monoclinic LaY₃Sb₂Se₂ in Pm, -1.5% biaxial strain in the (100) plane by PET-OMAD-S (machine-learned potential) -> cell volume per atom 26.7 Å³/atom
tetragonal LaCo₂SiGe in I4mm by HSE06 hybrid DFT -> cell volume per atom 16.2 Å³/atom
trigonal InGa₃P₂Sb₂ in P3m1, +3% biaxial strain in the (0001) plane by DFT (PBEsol) -> cell volume per atom 26.8 Å³/atom
rhombohedral Hg₄S₂SeTe in R3m by Stillinger-Weber (force field) -> cell volume per atom 27.7 Å³/atom
rhombohedral ZrSn₃Se₈ in R-3m by rVV10 -> cell volume per atom 27.2 Å³/atom
monoclinic Zn₂PbSnS₄ in P2/m by DFT (PBEsol) -> cell volume per atom 20.0 Å³/atom
rhombohedral NaYSe₂ in R-3m by PET-MAD-S 1.6 (machine-learned potential) -> cell volume per atom 25.6 Å³/atom
monoclinic NaGaAs in C2/m by B3LYP -> cell volume per atom 24.4 Å³/atom
orthorhombic ZrTiTa₂Mo₆ in Amm2, -1% biaxial strain in the (001) plane by DFT (PBEsol) -> cell volume per atom 16.1 Å³/atom
tetragonal Pb₄SSe₂Te in P4/mmm, +1% biaxial strain in the (001) plane by r2SCAN meta-GGA -> cell volume per atom 30.8 Å³/atom
MnPd2Ga in Fm-3m by optB86b-vdW -> cell volume per atom 14.4 Å³/atom
InMoO4F in C2/m, -3% uniaxial strain along [001] by PET-OMat-S (machine-learned potential) -> cell volume per atom 17.7 Å³/atom
monoclinic ZnHg₃SSeTe₂ in Cm by r2SCAN meta-GGA -> cell volume per atom 29.6 Å³/atom
monoclinic Hf₂ZrSeS₅ in Cm by r2SCAN meta-GGA -> cell volume per atom 23.4 Å³/atom
rhombohedral PbP in R3m by DFT-LDA -> cell volume per atom 26.7 Å³/atom
VMn3Sn2C2 in P3m1 by DFT (PBEsol) -> cell volume per atom 12.5 Å³/atom
Li2TlNO4 in I-42m by r2SCAN meta-GGA -> cell volume per atom 11.4 Å³/atom
Ir2Rh2Cu in Cm by r2SCAN meta-GGA -> cell volume per atom 13.5 Å³/atom
cubic MgSc₃N in Pm-3m by HSE06 hybrid DFT -> cell volume per atom 18.3 Å³/atom
trigonal Al₃AsSb₂ in P3m1, at 0.5 GPa by DFT (PBEsol) -> cell volume per atom 26.8 Å³/atom
LiNbO3-type LiTaO₃, +3% biaxial strain in the (0001) plane by DFT (PBEsol) -> cell volume per atom 11.0 Å³/atom [measured: unstrained LiTaO3 (R3c): volume 10.57 Å³/atom (293 K, diffraction)]
LaFBr2 in P63/mmc by PET-MAD-S 1.6+D3(BJ) (machine-learned potential) -> cell volume per atom 26.6 Å³/atom
rhombohedral CaAl₂TiO₆ in R3 by MS-PBEl -> cell volume per atom 10.1 Å³/atom
rhombohedral RbLi₂Sb in R-3m by DFT (PBEsol) -> cell volume per atom 29.2 Å³/atom
monoclinic TeSePtS₆ in Cm by rVV10 -> cell volume per atom 22.7 Å³/atom
orthorhombic Pd₅PtGe₃ in Amm2 by PET-OMat-S (machine-learned potential) -> cell volume per atom 15.6 Å³/atom
rhombohedral InSe in R-3m by HSE06+D3 -> cell volume per atom 30.2 Å³/atom
trigonal Rb₃HCl₂ in P-3m1 by DFT (PBEsol) -> cell volume per atom 32.3 Å³/atom
tetragonal Mg₂AgAlTe₄ in I-42m by r2SCAN meta-GGA -> cell volume per atom 32.2 Å³/atom
orthorhombic La₆InSn₃ in Pmm2 by PET-MAD-S 1.6 (machine-learned potential) -> cell volume per atom 32.3 Å³/atom
tetragonal AgPbSeF in P4/nmm, -1.5% biaxial strain in the (001) plane by r2SCAN+rVV10+SOC -> cell volume per atom 19.6 Å³/atom
CoFI in P21/m by BEEF-vdW -> cell volume per atom 24.0 Å³/atom